crystal & space group & system & method & calculated band gap E$_g$ [eV] & experimental value \\
\hline
BaS$_2$ (barium disulfide) & I4/mcm & at the lattice parameters of SrS$_2$ & hybrid DFT (HSE06) & 2.23 & BaS2 (C2/c): band gap = 2.7 eV (film, 295 K, optical transmission) \\